Calculated properties

cubic perovskite LAO, (111) plane strained biaxially by +1.5%
functional: DFT (PBEsol)
volume: 11.1 Å³ per atom
observed: unstrained LaAlO3 (Pm-3m): volume 11.11 Å³/atom (diffraction)

MoSnTe4 (P2/m)
functional: optB88-vdW
volume: 30.9 Å³ per atom